Computed values

At the r2SCAN meta-GGA level, LiNiB in P2₁/c, #14 shows a net spin moment of 0.00 μ_B/atom.
According to r2SCAN+rVV10, ordered FeSe₁.₅S₀.₅ in P2₁, #4 has a heat of formation of -0.35 eV/atom.
At the r2SCAN meta-GGA level, Cu3AsS4 in I-42m shows a heat of formation of -0.28 eV/atom. Measurements on Cu3AsS4 (enargite, Pmn21) find a formation enthalpy of -179 kJ/mol (298.15 K).
At the r2SCAN+rVV10 level, AgCoF₆ in P1̄, #2 shows a mass density of 4.66 g/cm^3, an energy above the lowest-energy combination of other phases of -3 meV atom⁻¹ and a cohesion energy of 3.37 eV/atom.
At the r2SCAN meta-GGA level, CsYZnTe₃ in Cmcm, #63 shows a volume of 36.9 A^3/atom. When it is measured, the volume is 35.46 Å³/atom (153 K, diffraction).
According to r2SCAN linear response, LaCu3Ni4O12 in Im-3 (transition: Curie) has a Curie temperature TC in the mean-field approximation (linear-response method) of 641 K, a Curie-Weiss temperature from linear response of 641 K and an energy width of the spin-wave dispersion from a linear-response (LR) calculation of 737 meV.
At the optB86b-vdW level, LaInBr₄ in Pmc2₁, #26 shows a volume of 30.8 A^3/atom.
At the r2SCAN meta-GGA level, MnFe2NiB2 in Fmm2 shows a volume of 9.2 A^3/atom.
According to r2SCAN meta-GGA, K₂BaGe₄ in P3m1, #156 has a volume of 45.9 A^3/atom.
According to r2SCAN+U, MgMnSiO₄ olivine has a bulk modulus K of 129 GPa.
At the r2SCAN+rVV10 level, LuBiO₃ in R3c, #161 shows a wavenumber of the strongest IR band of 226 1/cm, a maximum IR mode intensity of 2076 km/mol per formula unit, a total integrated infrared absorption intensity per unit volume of 66.52 km/mol per Å³, a ratio of strongest-line to total infrared intensity (I_max/I_tot) of 42 % and a frequency of the highest optical mode at q = 0 neglecting LO–TO splitting of 636 1/cm.
At the r2SCAN+rVV10 level, NH4FeBr3 in P1 shows a calculated bandgap energy of 0.53 eV.